Computed values

formula	symmetry	theory	mean atomic volume [A^3/atom]	observed
AgGdSi	P-62m, no. 189	PBEsol	19.7	-
KO₆Ru₂Sc	Imm2, no. 44	SevenNet-l3i5 (machine-learned potential)	11.8	-
B2 rhodium aluminide	-	SOGGA	13.0	-
Ag2In2SeTe3	C2	MACE-MPA-0 (machine-learned potential)	33.5	-
W4MoS6Te4	Cm	r²SCAN+D3(BJ)-ATM	21.6	-
Au5Ag2	C2/c	r²SCAN	17.5	-
YNbAsO	P4/nmm	PBEsol	17.1	-
As₃Cu₄Hf₄PSi₂Sn₂	Fmm2, no. 42	SevenNet-0 (machine-learned potential)	17.0	-
beta-TaNO	P21/c	PET-OMat-S (machine-learned potential)	10.9	volume = 10.66 Å³/atom (diffraction)
CrPt₄	I4/m, no. 87	PET-OMat-S (machine-learned potential)	15.0	-
Br₅Cs₂GeI	I4mm, no. 107	PBEsol	35.0	-
CdHg2S3	Cc	Stillinger-Weber (force field)	25.0	-